DFT results

PtSi (Pnma), (201) surface, outer planes as cut: Pt/Si/Pt/Pt at depths of 0.0/0.2/0.3/1.3 Å, axes: 5.7 × 3.6 × 6.0 Å / RPBE//rev-vdW-DF2 (remark: not checked against measurements) / work function: 5.0 eV [expt.: PtSi (Pnma): work function 5.4 eV (300 K)]
Al (Fm-3m), (701) surface, unreconstructed, vicinal to (100) / RPBE on rescaled PBEsol geometries (remark: not checked against measurements) / work function: 4.2 eV [expt.: Al (fcc, Fm-3m): work function 4.2 eV (photoelectric)]
CuAl (C2/m), (100) surface, outer planes as cut: AlCu/Cu/Al/Al at depths of 0.0/1.1/1.2/1.5 Å, axes: 12.1 × 4.1 × 6.9 Å / rev-vdW-DF2 (remark: not checked against measurements) / work function: 4.5 eV
Mo (Im-3m), (9 9 -2)-oriented surface, unreconstructed, vicinal to (110) / LDA on rescaled PBEsol geometries (remark: not checked against measurements) / work function: 4.7 eV
IrSi (Pnma), (111) surface, outer planes as cut: Ir/Si2/Ir/Si at depths of 0.0/0.1/0.2/0.5 Å, axes: 5.6 × 3.3 × 6.3 Å / r2SCAN+rVV10//rev-vdW-DF2 (remark: not checked against measurements) / work function: 5.0 eV [expt.: IrSi (Pnma): work function 5.08 eV (photoemission in UHV)]
Pt2Si (I4/mmm), (301) surface, outer planes as cut: Pt/Pt/Si/Pt at depths of 0.0/0.6/1.0/1.3 Å, axes: 4.0 × 4.0 × 6.0 Å / optB88-vdW//rev-vdW-DF2 (remark: not checked against measurements) / work function: 5.1 eV [expt.: Pt2Si (I4/mmm): work function 5.6 eV]
RuAl (Pm-3m), (3 -1 1)-oriented surface, unreconstructed, vicinal to Al-ended (100), second lowest-energy edge termination in PBEsol at midway chemical potentials, whose least coordinated atom is Al with 4 neighbours, with 1 more Al atom per period than the crystal and its terraces would have / r2SCAN+rVV10 on rescaled PBEsol geometries (remark: not checked against measurements) / work function: 4.0 eV
Ta (Im-3m), (4 3 -1)-oriented surface, unreconstructed, vicinal to (110) / DFT-PBEsol (remark: not checked against measurements) / work function: 4.4 eV
VSi2 (P6222), (10-10) surface, outer planes as cut: V/Si2/Si/V2 at depths of 0.0/0.6/1.3/2.0 Å / RPBE//rev-vdW-DF2 (remark: not checked against measurements) / work function: 3.7 eV [expt.: VSi2 (P6222): work function 3.2 eV (298 K)]
Ni2Si (Pnma), (100) surface, outer planes as cut: Si/Si/Ni/Ni at depths of 0.0/0.4/0.6/1.2 Å, axes: 5.0 × 3.7 × 7.0 Å / RPBE//rev-vdW-DF2 (remark: not checked against measurements) / work function: 4.6 eV [expt.: Ni2Si (Pnma): work function 4.94 eV]
Ru (P63/mmc), (4-1-30) surface, unreconstructed, terrace ending in a close pair of planes, vicinal to (10-10), second lowest-energy edge termination in PBEsol, whose least coordinated atom is Ru with 5 neighbours / DFT-PBEsol (remark: not checked against measurements) / work function: 4.5 eV [expt.: Ru (hcp, P63/mmc): work function 4.71 eV (298 K)]
ScSi (Cmcm), (010) surface, outer planes as cut: Sc/Sc/Si/Si at depths of 0.0/2.2/2.8/4.4 Å, axes: 4.0 × 9.9 × 3.7 Å / rev-vdW-DF2 (remark: not checked against measurements) / work function: 3.0 eV
CoSi2, (331) surface, fluorite structure, unreconstructed, terrace ending in a whole Si-Co-Si layer, vicinal to (111), lowest-energy edge termination in PBEsol at midway chemical potentials, whose least coordinated atom is Co with 6 neighbours, stoichiometric / DFT-PBEsol (remark: not checked against measurements) / work function: 5.0 eV
TiSi (Pnma), (111) surface, outer planes as cut: Si/Ti/Ti/Si at depths of 0.0/0.3/0.5/0.8 Å, axes: 6.5 × 3.6 × 5.0 Å / optB88-vdW//rev-vdW-DF2 (remark: not checked against measurements) / work function: 4.3 eV
Mo5Si3 (I4/mcm), (100) surface, outer planes as cut: Mo2Si2/Mo2/Si2/Mo2 at depths of 0.0/0.7/1.6/2.2 Å, axes: 9.7 × 9.7 × 4.9 Å / rev-vdW-DF2 (remark: not checked against measurements) / work function: 5.0 eV
Cu(100), with half a layer of Cl in fourfold hollows (c(2×2)) / r2SCAN on r2SCAN+rVV10 geometries / work function: 5.4 eV
bare Ir(111) / r2SCAN+rVV10 / work function: 5.6 eV
Ag (Fm-3m), (111) surface, unreconstructed / RPBE on rescaled PBEsol geometries (remark: not checked against measurements) / work function: 4.2 eV [expt.: work function 4.62 eV (fcc, (111) face, 295 K, UPS secondary electron cut-off)]
RuSi (Pm-3m), (211) surface / RPBE//rev-vdW-DF2 (remark: not checked against measurements) / work function: 4.5 eV
RhAl (Pm-3m), (111) surface, outer planes as cut: Al/Rh/Al/Rh at depths of 0.0/0.9/1.7/2.6 Å / r2SCAN+rVV10//rev-vdW-DF2 (remark: not checked against measurements) / work function: 4.6 eV
TaSi2 (P6422), (10-11) surface, outer planes as cut: Si/Si/Si/Si at depths of 0.0/0.6/0.7/1.3 Å / RPBE//rev-vdW-DF2 (remark: not checked against measurements) / work function: 4.9 eV [expt.: TaSi2 (P6222): work function 4.71 eV (298 K)]
Mo3Si (Pm-3n), (111) surface, outer planes as cut: Si/Mo3/Si/Mo3 at depths of 0.0/0.7/1.4/2.1 Å / optB88-vdW//rev-vdW-DF2 (remark: not checked against measurements) / work function: 4.6 eV
Ni2Al3 (P-3m1), (02-21) surface, outer planes as cut: Al2/Al/Ni/Ni at depths of 0.0/0.1/0.8/0.9 Å, axes: 4.0 × 4.0 × 4.9 Å / r2SCAN+rVV10//rev-vdW-DF2 (remark: not checked against measurements) / work function: 4.5 eV
adsorbate-free Rh(111) / r2SCAN on r2SCAN+rVV10 geometries / work function: 5.1 eV